Within PBE, ErLa4V5 (P4/mmm) is found to have an a-axis lattice constant of 3.702 Å and a c of 18.48 Å.

Within r²SCAN, chalcopyrite CdGeAs2 (I-42d) is found to have a minimum optical phonon frequency ω_min at the Γ point (imaginary modes negative) of 46.63 cm-1.

Within vdW-DF-C09, trigonal V2S3Se (P3m1) is found to have a calculated bandgap energy of 0.00 eV.

rhombohedral Mg2Cd3Te5 (R3m) (uniaxially strained by -1% along [0001]) was studied in PBEsol, where its volume per atom equals 33.7 Å³/atom.

trigonal HfZrNbN3 (P3m1) ((10-10) biaxial strain, ε = +2.4%) was studied in PBE, where its c equals 15.99 Å, its crystallographic density D_x equals 9.428 g cm⁻³, its mean nearest-neighbour distance equals 2.245 Å, its shortest N–neighbor distance in the first coordination shell equals 2.208 Å, its longest N–X distance (X = first-shell neighbor) equals 2.357 Å and its perpendicular strain ε_⊥ along the (10-10) normal equals -1.963 %.

monoclinic Tb2Fe17C (C2/m) was studied in PBE, where its ΔH_f equals -0.03 eV/atom.

Within PBEsol, cubic Ti2MoPt (Fm-3m) is found to have a density of states N(E) averaged over approximately E_F ± 0.2 eV of 0.368 states/eV per atom, an average Fermi velocity of 3.591 10⁵ m/s, a G_VRH of 96.22 GPa, an E_VRH of 250.8 GPa, an elastic constant C11 of 378.9 GPa and an elastic constant C12 of 129.1 GPa.

Within PBE, tetragonal Cr2Tl (I4/mmm) is found to have a density of states N(E) averaged over approximately E_F ± 0.2 eV of 0.919 states/eV per atom and an average Fermi velocity of 2.988 10⁵ m/s.

Within HSE06@PBE, tetragonal Ga2S2Te (I41md) ((001) biaxial strain, ε = +0.8%) is found to have a calculated minimum direct band gap of 3.084 eV.

Hg5ZnP2BiAs (Amm2) was studied in PBEsol (remark: doubtful), where its density of states N(E) averaged over approximately E_F ± 0.2 eV equals 0.173 states/eV per atom.

monoclinic Ti8Si5Ge3 (C2/m) ((100) biaxial strain, ε = -1%) was studied in RPBE, where its calculated bandgap energy equals 0.00 eV.

Within PBEsol, orthorhombic TaW4Mo3 (Cmmm) (uniaxially strained by +1% along [010]) is found to have a density of states N(E) averaged over approximately E_F ± 0.2 eV of 0.462 states/eV per atom, an elastic strain energy of 1.620 meV per atom and a uniaxial stress σ (positive in tension) of 3.489 GPa.

Within LDA, a 2D form of WMoSe4 (uniaxial strain ε_xx = +2.4%, x ∥ shortest lattice vector) is found to have a calculated minimum direct band gap of 1.479 eV.

cubic Ba2BiTaS6 (Fm-3m) was studied in PBEsol, where its CBM effective mass equals 0.58 mₑ.

cubic Rb4SeS4 (P-43m) (sheared by +1.5% between the [110] and [001] axes) was studied in HSE06@PBE, where its calculated bandgap energy equals 1.87 eV.

Within PBE, monoclinic Sc2TaNbO8 (P2) (uniaxially strained by -0.75% along [001]) is found to have a calculated minimum direct band gap of 3.735 eV.

Within PBE, rock-salt MgO ((001) biaxial strain, ε = +1.2%) is found to have a volume per atom of 9.7 Å³/atom. In experiments on unstrained MgO (Fm-3m), the volume is 9.34 Å³/atom (diffraction).

Within HSE06@PBE, tetragonal Sr2ZrPbO6 (P4mm) is found to have a calculated minimum direct band gap of 2.738 eV.

trigonal Te was studied in PBEsol (remark: doubtful), where its elastic constant C44 equals 48.23 GPa, its Hill-averaged Poisson ratio equals 0.235, its polycrystalline longitudinal sound velocity equals 3.272 km/s, its polycrystalline transverse sound velocity equals 1.925 km/s and its Debye temperature Θ_D from the average sound velocity equals 200.3 K. Experimentally, Te (P3121) has a C44 of 30.94 GPa (single crystal), a Poisson's ratio of 0.33 (hexagonal), a longitudinal speed of sound of 2610 m/s, a transverse speed of sound of 1.41 km/s (polycrystal, 98% dense, ultrasonic pulse-echo) and a Debye temperature of 152 K (compiled low-temperature limit).

trigonal SnPb2Si3Ge6 (P31m) (ε_biax = -2.4% in the (0001) plane, all other strains zero) was studied in PBEsol (remark: without LO-TO splitting), where its highest phonon wavenumber at q = 0 (without LO–TO splitting) equals 364 cm-1.

tetragonal Ca2ZrHfO6 (P4mm) was studied in WC, where its calculated minimum direct band gap equals 3.794 eV.

Within rVV10, trigonal HfSnS3Se (P3m1) is found to have a G_VRH of 20.63 GPa, an E_VRH of 52.11 GPa, an elastic constant C11 of 118.7 GPa, an elastic constant C12 of 29.32 GPa and an elastic constant C13 of 12.55 GPa.

Within PBE, tetragonal CdZnO2 (P-4m2) ((100) biaxial strain, ε = +1%) is found to have a volume per atom of 14.7 Å³/atom.

LiNbO3-type LiTaO3 (space group Cc before optimization) was studied in MACE-MPA-0 (machine-learned potential), where its ΔH_f equals -2.88 eV/atom. In experiments on LiTaO3 (R3c), the formation enthalpy is -1419.2 kJ/mol (hexagonal, 298 K).